Simulation summary

We ran r2SCAN on the La-Ho-Al compound LaHoAl₄ (space group #216) (remark: 4f levels left out) and found that its calculated bandgap is 0.0 eV.

We ran r2SCAN on Zn₂GeS₄ (space group #121) and found that its calculated bandgap is 3.0 eV.

We ran LDA on Zn2GaSe3Cl (space group P1) and found that its calculated bandgap is 1.4 eV.

When the calcium titanium sulfide Ca₂TiS₄ (space group #65) is calculated with PBEsol, the calculated bandgap is 0.6 eV.

When CsAsO₂ (caesium metaarsenite) (space group #57) is calculated with r2SCAN, the calculated bandgap is 4.3 eV.

We ran HSE06 on Ca₃Sb₂ (tricalcium diantimonide) (space group #62) and found that its calculated bandgap is 1.2 eV.

When Li₂HfO₃ (lithium metahafnate) (space group #12) is calculated with HSE06, the calculated bandgap is 6.2 eV.

When AlGeSe (space group #164) is calculated with HSE06, the calculated bandgap is 1.4 eV.

When NaSnF3 (space group R-3) is calculated with r2SCAN+rVV10, the calculated bandgap is 3.0 eV.

We ran HSE06 on Ba₃Y₂O₅Se (space group #25) and found that its calculated bandgap is 3.7 eV.

We ran r2SCAN+rVV10 on Ba₂Si (dibarium silicide) (space group #62) and found that its calculated bandgap is 0.1 eV.

When LiPbCl3 (space group R3c) is calculated with DD-RSH-CAM with spin-orbit coupling, the calculated bandgap is 5.4 eV.

When WS2 (P63/mmc) is measured, the band gap is 1.35 eV (indirect, bulk). When 2H-WS2 (space group P63/mmc) is calculated with HSE06, the calculated bandgap is 1.6 eV.

When the rubidium hafnium oxide Rb₄HfO₄ (space group #2) is calculated with HSE06, the calculated bandgap is 4.1 eV.

We ran HSE06 on Ca3AsN (space group Pnma) and found that its calculated bandgap is 1.7 eV.

When the cesium sodium palladium silicide CsNaPd₄Si₄ (space group #38) is calculated with r2SCAN, the calculated bandgap is 0.0 eV.

When TlCuO (space group I-4m2) is calculated with HSE06, the calculated bandgap is 1.4 eV.

We ran HSE06 on PbSi₂O₆ (space group #136) and found that its calculated bandgap is 3.2 eV.

When the rubidium mercury fluoride Rb₂HgF₄ (space group #139) is calculated with HSE06, the calculated bandgap is 3.6 eV.

We ran HSE06+D3 on NaHgCl₃ (sodium trichloromercurate) (space group #62) and found that its calculated bandgap is 4.0 eV.

In experiments on SiC (P63mc), the band gap is 3.23 eV (4H, indirect). When 4H-carborundum is calculated with HSE06, the calculated bandgap is 3.1 eV.

We ran HSE06 on Ba₃PbNd₈Pd₄O₂₀ (space group #30) (remark: 4f levels left out) and found that its calculated bandgap is 4.2 eV.

When UTaO₅F (space group #14) is calculated with HSE06, the calculated bandgap is 3.9 eV.

When AcNi2 (space group P6/mmm) is calculated with PBE, the calculated bandgap is 0.0 eV.

We ran r2SCAN on Si₄BAsO₁₂ (space group #1) and found that its calculated bandgap is 4.6 eV.

When Hf₄OS (space group #194) is calculated with r2SCAN, the calculated bandgap is 0.0 eV.

Experimentally, NaAg2 (Fd-3m) has a band gap of 0 eV (a metal, no gap). When the Na-Ag compound NaAg₂ (space group #227) is calculated with r2SCAN, the calculated bandgap is 0.0 eV.

We ran HSE06 on AlAsO₄ (aluminum orthoarsenate) (space group #109) and found that its calculated bandgap is 2.9 eV.

When the Th-Ru-In compound Th₂Ru₂In (space group #127) is calculated with r2SCAN, the calculated bandgap is 0.0 eV.

Experiment gives CaMoO4 (I41/a) a band gap of 4.5 eV (tetragonal scheelite, single crystal, optical absorption). We ran DD-r2SCANH with spin-orbit coupling on scheelite-type calcium molybdenum oxide and found that its calculated bandgap is 6.1 eV.

We ran LDA on the copper gallium sulfide Cu₆Ga₄S₉ (space group #8) and found that its calculated bandgap is 0.0 eV.

When Be4TeSe3 (space group R3m) is calculated with HSE06, the calculated bandgap is 2.3 eV.